[GGA-PBEsol] Sc3Zn2Ga (P-3m1), +0.8% biaxial strain in the (0001) plane (remark: without LO-TO splitting): maximum zone-center phonon frequency (no LO-TO splitting) = 239 1/cm
[PET-OMat-S (machine-learned potential)] monoclinic BaSn₂S₃ (C2/c) (remark: without LO-TO splitting): maximum zone-center phonon frequency (no LO-TO splitting) = 285 1/cm
[GGA-PBEsol] tetragonal ScTiZr₆Cu₄ (I4mm), biaxially strained by -2.4% in the (001) plane (remark: without LO-TO splitting): maximum zone-center phonon frequency (no LO-TO splitting) = 265 1/cm
[GGA-PBEsol] orthorhombic MgScInAl (Pmmm) (remark: without LO-TO splitting): maximum zone-center phonon frequency (no LO-TO splitting) = 287 1/cm
[GGA-PBEsol] tetragonal ScAu₄ (I4/m), uniaxial strain ε = +1.6% along [110] (remark: without LO-TO splitting): maximum zone-center phonon frequency (no LO-TO splitting) = 223 1/cm
[HSE] eta-AuSn₄ (Ccce), uniaxial strain ε = +1.6% along [100] (remark: without LO-TO splitting): maximum zone-center phonon frequency (no LO-TO splitting) = 140 1/cm
[SevenNet-l3i5 (machine-learned potential)] orthorhombic Ca₂ZnO₃ (Immm) (remark: without LO-TO splitting): maximum zone-center phonon frequency (no LO-TO splitting) = 644 1/cm
[GGA-PBEsol] rhombohedral TiMo₂Si₂C₅ (R3m), biaxially strained by -1% in the (0001) plane (remark: without LO-TO splitting): maximum zone-center phonon frequency (no LO-TO splitting) = 777 1/cm
[PBEsol+D3(BJ)] tetragonal AlGaSe₅ (I4̄), at 2 GPa (remark: without LO-TO splitting): maximum zone-center phonon frequency (no LO-TO splitting) = 384 1/cm
[r²SCAN] tetragonal Sr₄Sb₂O (I4mm) (remark: without LO-TO splitting): maximum zone-center phonon frequency (no LO-TO splitting) = 296 1/cm
[GGA-PBEsol] Hf2MoIn (P4/mmm), at 4 GPa (remark: without LO-TO splitting): maximum zone-center phonon frequency (no LO-TO splitting) = 203 1/cm
[r²SCAN] monoclinic Mo₃WO₁₂ (Cm), at 6 GPa (remark: without LO-TO splitting): maximum zone-center phonon frequency (no LO-TO splitting) = 1065 1/cm
[GGA-PBEsol] Ba3SrTa2O9 (P-3m1), +2% biaxial strain in the (0001) plane, other dimensions held (remark: without LO-TO splitting): maximum zone-center phonon frequency (no LO-TO splitting) = 804 1/cm
[rev-vdW-DF2] La2Ir (P-3m1) (remark: without LO-TO splitting): maximum zone-center phonon frequency (no LO-TO splitting) = 137 1/cm
[r²SCAN] tetragonal SrCaHf₂N₄ (P4mm) (remark: without LO-TO splitting): maximum zone-center phonon frequency (no LO-TO splitting) = 755 1/cm
[r²SCAN] monoclinic V₁₀InGa (C2/m), biaxially strained by +1% in the (100) plane (remark: without LO-TO splitting): maximum zone-center phonon frequency (no LO-TO splitting) = 333 1/cm
[r²SCAN] orthorhombic Ag₂O₃ (disilver trioxide) (Fdd2), biaxially strained by -2% in the (100) plane (remark: without LO-TO splitting): maximum zone-center phonon frequency (no LO-TO splitting) = 599 1/cm
[SevenNet-l3i5 (machine-learned potential)] orthorhombic RhCu (Amm2) (remark: without LO-TO splitting): maximum zone-center phonon frequency (no LO-TO splitting) = 239 1/cm
[GGA-PBEsol] GaAlP2 (R3m) (remark: without LO-TO splitting): maximum zone-center phonon frequency (no LO-TO splitting) = 457 1/cm
[GGA-PBEsol] rhombohedral LaInTe₂ (R3m), uniaxial strain ε = +2% along [112̄0] (remark: without LO-TO splitting): maximum zone-center phonon frequency (no LO-TO splitting) = 129 1/cm
[HSE] monoclinic YP₅ (yttrium pentaphosphide) (P2₁/m), uniaxial strain ε = +0.8% along [010] (remark: without LO-TO splitting): maximum zone-center phonon frequency (no LO-TO splitting) = 519 1/cm
[LDA] Sn3Pb3Si2 (P3m1) (remark: without LO-TO splitting): maximum zone-center phonon frequency (no LO-TO splitting) = 417 1/cm
[MACE-MPA-0+D3(BJ) (machine-learned potential)] CN (Pnnm), -1% uniaxial strain along [010] (remark: without LO-TO splitting): maximum zone-center phonon frequency (no LO-TO splitting) = 1176 1/cm; vs measured: unstrained CN (Pbca): highest zone-centre phonon 2340 cm⁻¹ (20 K, Raman spectroscopy)
[BEEF-vdW] rhombohedral Rb₂BrI (R3̄m) (remark: without LO-TO splitting): maximum zone-center phonon frequency (no LO-TO splitting) = 83 1/cm
[GGA-PBEsol] ZrN (P63/mmc) (remark: without LO-TO splitting): maximum zone-center phonon frequency (no LO-TO splitting) = 640 1/cm
[r2SCAN+D4] orthorhombic KO₂Cl (Cmcm) (remark: without LO-TO splitting): maximum zone-center phonon frequency (no LO-TO splitting) = 825 1/cm
[r²SCAN] In5AlP4As2 (P3m1), +1.6% biaxial strain in the (0001) plane (remark: without LO-TO splitting): maximum zone-center phonon frequency (no LO-TO splitting) = 423 1/cm
[Stillinger-Weber (force field)] tetragonal Zn₅Se₄Te (I4̄m2) (remark: without LO-TO splitting): maximum zone-center phonon frequency (no LO-TO splitting) = 331 1/cm
[HSE] rhombohedral Rb₂InBiI₆ (R3) (remark: without LO-TO splitting): maximum zone-center phonon frequency (no LO-TO splitting) = 109 1/cm
[SevenNet-l3i5 (machine-learned potential)] cubic TiNbMoRu (F4̄3m) (remark: without LO-TO splitting): maximum zone-center phonon frequency (no LO-TO splitting) = 212 1/cm
[r2SCAN+D4] hexagonal CaO (calcia) (P6₃/mmc), biaxially strained by +0.75% in the (0001) plane (remark: without LO-TO splitting): maximum zone-center phonon frequency (no LO-TO splitting) = 533 1/cm; vs measured: unstrained CaO (Fm-3m): highest zone-centre phonon 295 cm⁻¹ (infrared dielectric response)
[PET-OMAD-S (machine-learned potential)] In3Ga2AlP6 (C222) (remark: without LO-TO splitting): maximum zone-center phonon frequency (no LO-TO splitting) = 408 1/cm